First-principles data

Li2O [P42/mnm], (110) surface, 12.1 Å film by DFT-r2SCAN => computed direct gap Eg,dir 2.474 eV
WMoTe4 [Cmm2] by DFT-HSE06 => computed direct gap Eg,dir 1.443 eV
ThFr2I6 [P-3m1, No. 164] by DFT-HSE06 => computed direct gap Eg,dir 4.109 eV
GaZnNO [Pmc2_1, No. 26] by HSE12s => computed direct gap Eg,dir 2.922 eV
scandium niobate [C2/m, No. 12], (100) face, 12.3 Å film by r²SCAN+D3(BJ) => computed direct gap Eg,dir 3.805 eV; vs experiment: bulk ScNbO4 (monoclinic wolframite-type, P2/c): band gap 4.8 eV (powder, UV-vis diffuse reflectance)
SrGe2As2 [R-3m], sheet, 1 layer by HSEsol => computed direct gap Eg,dir 1.186 eV
Zn5S3Se2 [Imm2] by sX-LDA => computed direct gap Eg,dir 2.639 eV
CdLiI3 [C2/m, No. 12], freestanding sheet, 2 layers by rev-vdW-DF2 => computed direct gap Eg,dir 2.470 eV
ZnAgAsO4 [I-4, No. 82], (100) face, 7.5 Å film by HISS+SOC => computed direct gap Eg,dir 3.714 eV
YBaNO [Pca2_1, No. 29], (100) face, 10.7 Å film by DFT-HSE06 => computed direct gap Eg,dir 1.896 eV
ordered Hg0.6Zn0.4Se0.2Te0.8 [Imm2, No. 44], (010) face, 8.9 Å film by HISS => computed direct gap Eg,dir 1.732 eV
LaLi3As2 [P-3m1, No. 164], (10-10) face, 7.5 Å film by HSE12s => computed direct gap Eg,dir 0.996 eV
Pb6MgS7 [C2/m, No. 12] by DFT-HSE06 => computed direct gap Eg,dir 1.357 eV
Ge3As2P [C2/m, No. 12], freestanding sheet, 2 layers by HSE06+D3(BJ) => computed direct gap Eg,dir 1.734 eV, mh* (harmonic average over directions) 0.885 m_e
potassium tantalate [C2/c, No. 15] by HISS => computed direct gap Eg,dir 5.769 eV; vs experiment: KTaO3 (Pm-3m): smallest direct gap 4.15 eV (295 K, spectroscopic ellipsometry)
iron tetraphosphide, film with its surfaces parallel to the (110) planes, about 9 Å thick, with As for the outermost P by mBEEF => computed direct gap Eg,dir 1.151 eV
hexalithium uranate [R-3m, No. 166], (10-11) face, 5.2 Å film by DFT-HSE06 => computed direct gap Eg,dir 4.146 eV
HgAg2SiS3Te [Cm, No. 8], (010) face, 4.0 Å film by DFT-r2SCAN => computed direct gap Eg,dir 1.710 eV
IrSbS [Pca21] by GW (G0W0@r²SCAN) => computed direct gap Eg,dir 2.187 eV
InGa3Se4 [Cm] by r²SCAN+D3(BJ) => computed direct gap Eg,dir 1.217 eV
BaGeP2 [I-42d, No. 122] by DFT-PBEsol => computed direct gap Eg,dir 0.541 eV
ScRbTe2 [P6_3/mmc, No. 194], (11-20) face, 4.3 Å film by HISS+SOC => computed direct gap Eg,dir 2.920 eV
OsSbTe [P2_1/c, No. 14] by HSE03 => computed direct gap Eg,dir 1.625 eV
CsBr2 [I4/mmm], (110) surface, 13.8 Å film by HISS+SOC => computed direct gap Eg,dir 3.522 eV